Calculated properties

Q: What does WC give for CrPt4 in I4/m, No. 87 (on the lattice of CrRh4)?
A: The calculated energy band gap is 0.00 eV.

Q: What does r2SCAN give for MgZnMo2O8 in P2 (+0.75% shear strain between [010] and [001]) (remark: doubtful)?
A: The hole effective mass (harmonic mean over directions) is 2.384 mₑ.

Task: estimate the r2SCAN result for CoRuHf3Si4 in Cm.
Answer: E_form -0.75 eV atom⁻¹

Task: estimate the HSE06+D3 result for C6H2Cl2O4 in P21/c (+1% biaxial strain in the (001) plane).
Answer: calculated energy band gap 2.06 eV

Task: estimate the HSE06 result for V2CrCo9 in P4/mmm.
Answer: calculated energy band gap 0.00 eV

Task: estimate the EAM (force field) result for TiPdAu6 in C2/m, No. 12.
Answer: incompressibility 157 GPa

Task: estimate the PBEsol result for Lu3TiSn2N2 in P3m1, No. 156.
Answer: near-Fermi-level density of states (DOS, window half-width ≈ 0.2 eV) 0.405 states/eV per atom, modulus of rigidity (Hill average) 75.89 GPa, VRH Young's modulus 188.0 GPa, elastic stiffness c11 215.2 GPa, elastic stiffness c12 70.35 GPa and elastic stiffness c13 69.24 GPa

Q: What does PBEsol+D3(BJ) give for Ba2Si3O8 in P2_1, No. 4 (+1.5% biaxial strain in the (001) plane) (remark: doubtful)?
A: The hole effective mass (harmonic mean over directions) is 4.164 mₑ.

Q: What does r2SCAN give for Mo2RhNi in Pmmn, No. 59?
A: The near-Fermi-level density of states (DOS, window half-width ≈ 0.2 eV) is 0.637 states/eV per atom.

As measured, unstrained Sb2S3 (Pnma) has a smallest direct gap of 1.72 eV (single crystal, optical absorption).
Q: What does r²SCAN+D3(BJ) give for stibnite (Sb2S3) (+2.25% shear strain between [001] and [010])?
A: The calculated direct band gap is 1.586 eV.

Task: estimate the PET-OMAD-S (machine-learned potential) result for MgCu2GeSe4 in I-4, No. 82.
Answer: frequency of the lowest Γ-point optical mode (negative values denote imaginary frequencies) 59.60 cm^-1

In experiments on IrSe2 (Pnma), the volume is 19.35 Å³/atom (diffraction).
Q: What does HSE06 give for IrSe2 in Pa-3?
A: The atomic volume is 18.1 Å^3/atom.

Experiment gives unstrained Si (4H, P63/mmc) an optical gap of 1.2 eV (single crystal).
Task: estimate the PBEsol result for hexagonal diamond Si (-2.4% biaxial strain in the (11-20) plane).
Answer: calculated energy band gap 0.00 eV

Task: estimate the PET-OMat-S+D3(BJ) (machine-learned potential) result for SrI2 in R-3m.
Answer: incompressibility 12 GPa

In experiments on BeO (P63mc), the band gap is 10.59 eV (ground-state structure, not zinc-blende).
Q: What does rMGGAC give for B1 BeO?
A: The calculated direct band gap is 10.04 eV.

Q: What does PBEsol+DMFT give for PdPbI6 in R-3m, No. 166 (+1.5% biaxial strain in the (0001) plane, other dimensions held)?
A: The calculated energy band gap is 0.00 eV.